Computed values

zinc-blende CdSe in F-43m was studied in DFT (PBE), where its V/N equals 29.6 Å³/atom. Experimentally, CdSe (P63mc) has a volume of 28.05 Å³/atom (diffraction).
orthorhombic ordered Sn₀.₅Si₀.₅O₂ in Cmmm (biaxial ε∥ = -3%, (001) plane) was studied in DFT (PBE), where its V/N equals 9.8 Å³/atom.
Within DFT-LDA, delta-AuSn in P63/mmc (at 4 GPa) is found to have a V/N of 21.1 Å³/atom. In experiments on AuSn (P63/mmc) at ambient pressure, the volume is 22.35 Å³/atom (diffraction).
Within DFT (PBE), tetragonal CsBaClBr₂ in P4/mmm is found to have a V/N of 48.5 Å³/atom.